Li2AgSn (No. 225) by PET-OMat-S (machine-learned potential) -> shear modulus (Hill average) 17.81 GPa, Young's modulus (Hill average) 46.76 GPa, elastic constant C11 47.91 GPa, elastic constant C12 38.39 GPa, elastic constant C44 39.40 GPa, Poisson's ratio (Hill average) 0.312
Sr2PbTiO6 (No. 123) by MACE-MPA-0 (machine-learned potential) -> shear modulus (Hill average) 72.23 GPa, Young's modulus (Hill average) 184.2 GPa, elastic constant C11 235.1 GPa, elastic constant C12 97.94 GPa, elastic constant C13 78.80 GPa, elastic constant C33 244.7 GPa
B2 AuMg (Pm-3m) by PET-OMAD-S (machine-learned potential) -> shear modulus (Hill average) 31.75 GPa, Young's modulus (Hill average) 84.76 GPa, elastic constant C11 104.0 GPa, elastic constant C12 76.36 GPa, elastic constant C44 54.80 GPa, Poisson's ratio (Hill average) 0.335
wurtzite ZnSe (No. 186), hexagonal wurtzite as starting point by SevenNet-0+D3(BJ) (machine-learned potential) -> shear modulus (Hill average) 22.43 GPa, Young's modulus (Hill average) 60.25 GPa, elastic constant C11 95.58 GPa, elastic constant C12 53.90 GPa, elastic constant C13 41.58 GPa, elastic constant C33 110.4 GPa; vs experiment: ZnSe (F-43m): shear modulus = 28.5 GPa (polycrystal), Young's modulus = 69.6 GPa
W (Fm-3m) by EAM (force field) (remark: doubtful: the cell is unstable against strain in DFT) -> shear modulus (Hill average) 251.4 GPa, Young's modulus (Hill average) 661.0 GPa, elastic constant C11 700.1 GPa, elastic constant C12 541.2 GPa, elastic constant C44 516.1 GPa, Poisson's ratio (Hill average) 0.315; vs experiment: W (Im-3m): shear modulus = 160.6 GPa (293 K), Poisson's ratio = 0.28 (wire); W (bcc, Im-3m): Young's modulus = 410 GPa
Si3GeP4SeO (No. 1) by MACE-MPA-0 (machine-learned potential) -> shear modulus (Hill average) 27.38 GPa, Young's modulus (Hill average) 68.24 GPa, Poisson's ratio (Hill average) 0.246, longitudinal speed of sound in a polycrystal 5.144 km/s, transverse speed of sound in a polycrystal 2.984 km/s, elastic Debye temperature 361.5 K
c-BP by GFN1-xTB (tight binding) -> shear modulus (Hill average) 135.0 GPa, Young's modulus (Hill average) 317.3 GPa, elastic constant C11 304.5 GPa, elastic constant C12 92.02 GPa, elastic constant C44 158.4 GPa; vs experiment: shear modulus = 136 GPa, Young's modulus = 362 GPa (polycrystal, nanoindentation), C11 = 315 GPa (293 K), C12 = 83 GPa (single crystal, picosecond interferometry at room temperature), C44 = 160 GPa (zincblende, 298 K, Brillouin scattering)
SrO (Fm-3m), on the lattice of BaO by PET-OMAD-S (machine-learned potential) -> shear modulus (Hill average) 26.21 GPa, Young's modulus (Hill average) 60.15 GPa, elastic constant C11 40.47 GPa, elastic constant C12 22.41 GPa, elastic constant C44 51.55 GPa; vs experiment: unstrained SrO (cubic, Fm-3m): Young's modulus = 143 GPa (polycrystal, 293 K, isotropic average from single-crystal data); unstrained SrO (rocksalt, Fm-3m): shear modulus = 59 GPa
Cu3NbTe2S2 (No. 35) by MACE-MPA-0+D3(BJ) (machine-learned potential) -> shear modulus (Hill average) 26.37 GPa, Young's modulus (Hill average) 65.54 GPa, Poisson's ratio (Hill average) 0.243, longitudinal speed of sound in a polycrystal 3.735 km/s, transverse speed of sound in a polycrystal 2.177 km/s, elastic Debye temperature 254.7 K
Cu3Co (No. 44) by MACE-MPA-0 (machine-learned potential) -> shear modulus (Hill average) 53.75 GPa, Young's modulus (Hill average) 143.5 GPa, Poisson's ratio (Hill average) 0.335, longitudinal speed of sound in a polycrystal 4.949 km/s, transverse speed of sound in a polycrystal 2.465 km/s, elastic Debye temperature 362.6 K
H4CaMgO4 (C2/m) by SevenNet-l3i5+D3(BJ) (machine-learned potential) -> shear modulus (Hill average) 31.79 GPa, Young's modulus (Hill average) 79.72 GPa, Poisson's ratio (Hill average) 0.254
CdZnSe2 (R3m) by PET-OMat-S (machine-learned potential) -> shear modulus (Hill average) 20.25 GPa, Young's modulus (Hill average) 53.31 GPa, elastic constant C11 77.90 GPa, elastic constant C12 33.52 GPa, elastic constant C13 30.04 GPa, elastic constant C33 92.34 GPa